DFT results

| Formula | Symmetry | Theory | Result | lab value |
|---|---|---|---|---|
| BaGa2Si2O8 | C2/c | r2SCAN+D3 | εs 8 | BaGa2Si2O8 (phase not stated): static permittivity 7.6 (ceramic, microwave frequency) |
| C14 ZrAl2 | - | PET-OMATPES (a learned potential that was trained on r2SCAN), at its own relaxed structure and not DFT's | V/N 18 Å3/atom | - |
| 3R-ZrCl2 | - | PET-MAD (a learned potential that was trained on r2SCAN), at its own relaxed structure and not DFT's | V/N 23 Å3/atom | volume 21.33 Å³/atom (diffraction) |
| In2Te3 | Imm2, no. 44 | DFT (r2SCAN) | energy of cohesion 2.77 eV atom⁻¹ | In2Te3 (F-43m): cohesive energy 2.72 eV per atom (heats of formation) |